First-principles data

We ran DFT-LDA on NbRu2Co [Pmm2] and found that its density of electronic states g(E) within roughly 0.2 eV on either side of the Fermi level is 1.126 states/eV per atom.

We ran r²SCAN on BiGaCdTe [#160] and found that its density of electronic states g(E) within roughly 0.2 eV on either side of the Fermi level is 0.030 states/eV per atom.

When AlNb2C MAX phase [#194] is calculated with optB86b-vdW, the density of electronic states g(E) within roughly 0.2 eV on either side of the Fermi level is 0.404 states/eV per atom.

We ran HSE on PbInSb [#160] (lattice parameters set to InSnSb values) and found that its density of electronic states g(E) within roughly 0.2 eV on either side of the Fermi level is 0.349 states/eV per atom.

When Lu2RuIr [Fm-3m] (on the lattice of Sc2RuIr) is calculated with GGA-PBEsol, the density of electronic states g(E) within roughly 0.2 eV on either side of the Fermi level is 0.367 states/eV per atom, the avg. Fermi velocity v_F is 8.617 10⁵ m/s, the Voigt–Reuss–Hill shear modulus is 100.1 GPa, the Hill Young's modulus E_H is 264.7 GPa, the stiffness matrix element C11 is 371.9 GPa and the stiffness matrix element C12 is 186.4 GPa.

We ran HSE on SnNi3Y2Ge4 [#115] and found that its density of electronic states g(E) within roughly 0.2 eV on either side of the Fermi level is 0.227 states/eV per atom.

When In2SiSTe2 [#156] is calculated with GGA-PBEsol (remark: doubtful: it relaxed to a cell whose proportions differ from the given one's by over 8%), the density of electronic states g(E) within roughly 0.2 eV on either side of the Fermi level is 0.420 states/eV per atom.

We ran GGA-PBEsol on PbMo3Nb3Ge [#146] (uniaxial ε_[0001] = +3%, ε_⊥ = 0) and found that its density of electronic states g(E) within roughly 0.2 eV on either side of the Fermi level is 0.454 states/eV per atom, its strain-induced change in total energy is 14.03 meV per atom and its longitudinal stress in uniaxial tension (+) or compression (−) is 8.633 GPa.

We ran LAK on A15 PtMo3 (at a pressure of 20 GPa) and found that its density of electronic states g(E) within roughly 0.2 eV on either side of the Fermi level is 1.006 states/eV per atom.

When InPd8 [#139] is calculated with DFT-LDA, the density of electronic states g(E) within roughly 0.2 eV on either side of the Fermi level is 1.184 states/eV per atom.

When TaV5Rh2 [P-4m2] (+1% biaxial strain in the (001) plane) is calculated with BEEF-vdW (remark: doubtful: the average over energy may be far from the value at the Fermi level itself, and can even change the other way), the density of electronic states g(E) within roughly 0.2 eV on either side of the Fermi level is 0.880 states/eV per atom.

We ran HSE on tungsten digermanide [#139] (biaxially strained by +3.6% in the (001) plane) and found that its density of electronic states g(E) within roughly 0.2 eV on either side of the Fermi level is 0.084 states/eV per atom, its strain-induced change in total energy is 50.16 meV per atom and its average in-plane stress (tensile positive) is 14.01 GPa.

When Al2Bi2Se5 [P-3m1] (on the lattice of In2Bi2Se5) is calculated with r²SCAN+rVV10, the density of electronic states g(E) within roughly 0.2 eV on either side of the Fermi level is 0.260 states/eV per atom.

We ran GGA-PBEsol on Sr2Ni3ZnGa4 [P-4m2] and found that its density of electronic states g(E) within roughly 0.2 eV on either side of the Fermi level is 0.663 states/eV per atom, its Voigt–Reuss–Hill shear modulus is 24.73 GPa, its Hill Young's modulus E_H is 67.43 GPa, its stiffness matrix element C11 is 128.1 GPa, its stiffness matrix element C12 is 40.00 GPa and its stiffness matrix element C13 is 76.28 GPa.

When In3Te4 [#166] (uniaxial strain ε = +1.5% along [0001]) is calculated with r²SCAN+D3(BJ), the density of electronic states g(E) within roughly 0.2 eV on either side of the Fermi level is 0.190 states/eV per atom, the strain-induced change in total energy is 0.670 meV per atom and the longitudinal stress in uniaxial tension (+) or compression (−) is 0.433 GPa.

We ran r²SCAN on SnZnTi6 [#123] (biaxially strained by +0.75% in the (001) plane) and found that its density of electronic states g(E) within roughly 0.2 eV on either side of the Fermi level is 1.049 states/eV per atom, its strain-induced change in total energy is 0.845 meV per atom and its average in-plane stress (tensile positive) is 1.251 GPa.

When Pb2Co [#12] is calculated with HSE (remark: doubtful: it relaxed to a cell whose proportions differ from the given one's by over 8%), the density of electronic states g(E) within roughly 0.2 eV on either side of the Fermi level is 0.378 states/eV per atom, the spin polarisation in the vicinity of the Fermi level is -11.97 % and the maximum site-projected spin moment is 1.938 μB.

We ran rev-vdW-DF2 on CsCl-type iron monoaluminide (biaxially strained by +1.6% in the (111) plane) and found that its density of electronic states g(E) within roughly 0.2 eV on either side of the Fermi level is 1.171 states/eV per atom, its avg. Fermi velocity v_F is 2.996 10⁵ m/s, its spin polarisation in the vicinity of the Fermi level is -72.45 %, its maximum site-projected spin moment is 0.680 μB, its strain-induced change in total energy is 7.496 meV per atom and its average in-plane stress (tensile positive) is 6.265 GPa. As measured, unstrained FeAl (Pm-3m) has an ordered moment of 0 μB (for Fe).

When Cd2Sn2STe3 [P4/mmm] is calculated with SCAN, the density of electronic states g(E) within roughly 0.2 eV on either side of the Fermi level is 0.191 states/eV per atom.

We ran GGA-PBEsol on Al5NAs2Bi2 [#160] (lattice parameters set to Al5NAs2Sb2 values) and found that its density of electronic states g(E) within roughly 0.2 eV on either side of the Fermi level is 0.212 states/eV per atom.

When Au5Ni [#12] is calculated with GGA-PBEsol, the density of electronic states g(E) within roughly 0.2 eV on either side of the Fermi level is 0.455 states/eV per atom.

We ran r²SCAN+SOC on 1T-chromium ditelluride and found that its density of electronic states g(E) within roughly 0.2 eV on either side of the Fermi level is 0.442 states/eV per atom, its maximum site-projected spin moment is 3.118 μB and its maximum absolute local orbital moment is 0.008 μB.

We ran GGA-PBEsol on InFe6Ge [#123] and found that its density of electronic states g(E) within roughly 0.2 eV on either side of the Fermi level is 0.536 states/eV per atom, its spin polarisation in the vicinity of the Fermi level is -64.09 % and its maximum site-projected spin moment is 2.366 μB.

When ReTaGe [#189] is calculated with DFT-LDA, the density of electronic states g(E) within roughly 0.2 eV on either side of the Fermi level is 0.543 states/eV per atom.

When Al5PdY [#123] (uniaxial ε_[100] = +1%, ε_⊥ = 0) is calculated with HISS+SOC, the density of electronic states g(E) within roughly 0.2 eV on either side of the Fermi level is 0.260 states/eV per atom.

We ran vdW-DF3-opt2 on Zr3Ti3GaBi2 [P-62m] (+1.6% biaxial strain in the (0001) plane) and found that its density of electronic states g(E) within roughly 0.2 eV on either side of the Fermi level is 0.430 states/eV per atom.

We ran rMS-RPBEl on hexagonal FeGe [P6/mmm] (+2.4% uniaxial strain along [11-20]) and found that its density of electronic states g(E) within roughly 0.2 eV on either side of the Fermi level is 0.654 states/eV per atom, its spin polarisation in the vicinity of the Fermi level is -40.71 % and its maximum site-projected spin moment is 1.625 μB. Experimentally, unstrained FeGe (hexagonal, P6/mmm) has an ordered moment of 1.7 μB (for Fe, neutron diffraction).

When FeMn2Ge [#123] is calculated with GGA-PBEsol, the density of electronic states g(E) within roughly 0.2 eV on either side of the Fermi level is 0.654 states/eV per atom, the avg. Fermi velocity v_F is 2.249 10⁵ m/s, the spin polarisation in the vicinity of the Fermi level is 25.11 %, the maximum site-projected spin moment is 2.015 μB, the MAE per atom (> 0 for easy axis) is 0.025 meV per atom and the MAE per unit volume (positive for easy-axis anisotropy) is 0.345 MJ/m³.

When Al5TaTi4 [#123] is calculated with MVS, the density of electronic states g(E) within roughly 0.2 eV on either side of the Fermi level is 0.741 states/eV per atom.

We ran r²SCAN on Ir7Cu [#225] (biaxially strained by -2% in the (001) plane) (remark: doubtful: the average over energy may be far from the value at the Fermi level itself, and can even change the other way) and found that its density of electronic states g(E) within roughly 0.2 eV on either side of the Fermi level is 1.206 states/eV per atom.

When TlAg4Sc5 [#123] is calculated with HSE (remark: doubtful: the average over energy may be far from the value at the Fermi level itself, and can even change the other way), the density of electronic states g(E) within roughly 0.2 eV on either side of the Fermi level is 0.555 states/eV per atom.

We ran HSE on CmPt2 [#227] (uniaxial strain ε = +0.5% along [111]) and found that its density of electronic states g(E) within roughly 0.2 eV on either side of the Fermi level is 0.313 states/eV per atom, its spin polarisation in the vicinity of the Fermi level is 27.61 % and its maximum site-projected spin moment is 6.933 μB.